We ran DFT-r2SCAN on SrCu3Zn2 (P6/mmm) (on the lattice of SrRh3Zn2) and found that its ρ_ph(300 K) in the ab plane is 14.03 μΩ cm, its ρ_c (phonon-limited, 300 K) is 5.593 μΩ cm, its λ is 0.352 and its electron MFP at 300 K is 12.42 nm.
When Cd2Be3STe4 (R3m) is calculated with DFT-PBEsol, the elastic stiffness c13 is 32.62 GPa, the elastic stiffness c33 is 114.8 GPa, the elastic stiffness c44 is 22.01 GPa, the ν_VRH is 0.292, the speed of sound (longitudinal, polycrystalline) is 4.103 km/s and the polycrystalline transverse sound velocity is 2.223 km/s.
We ran DFT-PBEsol on Ba1 Bi2 O4 (Cmcm, no. 63) and found that its bulk modulus K is 108 GPa.
We ran HSE12+SOC on N1 Pd1 Ti2 (R-3m, no. 166) and found that its DOS within ~0.2 eV of E_F is 0.344 states/eV per atom and its mean Fermi speed is 4.992 10⁵ m/s.
We ran MACE-MPA-0 (machine-learned potential) on Lu1 Sc1 Si1 (I4/mmm, no. 139) and found that its bulk modulus K is 74 GPa.
When 2H delafossite YCuO2 (+1.6% uniaxial strain along [0001]) is calculated with DFT-PBEsol (remark: doubtful: two programs disagree under PBEsol), the optical birefringence (extraordinary minus ordinary) is -0.119.
We ran DFT-PBEsol on In4 N4 S1 Zn1 (R3m, no. 160) (remark: without LO-TO splitting) and found that its ω_max(Γ) is 587 1/cm.
We ran optB86b-vdW on Ni6 Sc4 Ti1 V1 (C2/m, no. 12) and found that its DOS within ~0.4 eV of E_F is 0.875 states/eV per atom.
When Ag1 C1 N1 S1 (Pnnm, no. 58) (+1.5% biaxial strain in the (001) plane) is calculated with r²SCAN+D3(BJ)+SOC, the mean atomic volume is 19 Å³ per atom. In experiments on unstrained Ag1 C1 N1 S1 (Pnnm), the volume is 20.16 Å³/atom (diffraction).
When Ag5 Br1 I4 (I4/mmm, no. 139) (+2% biaxial strain in the (110) plane) is calculated with DFT-r2SCAN, the length of lattice vector a is 4.303 Å, the unit cell dimension c is 30.77 Å, the mass density is 6.572 g/cm^3, the ⟨d_NN⟩ is 2.957 Å, the min. Br–1NN distance is 2.919 Å and the largest Br–ligand distance in the first coordination shell is 3.102 Å.
We ran HISS on magnesium orthogermanate (Fd-3m, no. 227) (+1.5% uniaxial strain along [001]) and found that its calculated band gap is 6.5 eV. Experiment gives Mg2GeO4 (spinel, Fd-3m) an optical gap of 5.1 eV (film, spectroscopic ellipsometry).
We ran MACE-MPA-0 (machine-learned potential) on Ag1 Ca1 Na1 S4 Sn1 (I-4, no. 82) and found that its elastic stiffness c44 is 15.11 GPa, its ν_VRH is 0.381, its speed of sound (longitudinal, polycrystalline) is 3.917 km/s, its polycrystalline transverse sound velocity is 1.720 km/s and its Debye temperature from elastic wave velocities is 190.7 K.
We ran DFT-HSE06 on TaAl3 (P4/mmm) and found that its mean atomic volume is 17 Å³ per atom. Experimentally, TaAl3 (I4/mmm) has a volume of 15.75 Å³/atom (293 K, diffraction).
We ran r²SCAN+D3(BJ) on LiSO3F (C2/m) (+0.75% biaxial strain in the (001) plane) and found that its E_strain is 0.239 meV atom⁻¹ and its ⟨σ_∥⟩ (tension positive) is 0.421 GPa.
When Au2Ga2Sn (P-3m1) is calculated with DFT-HSE06, the mean atomic volume is 21 Å³ per atom.
We ran DFT-HSE06 on Ca2 F2 Se1 (I4/mmm, no. 139) and found that its E_f is -3.3 eV/atom.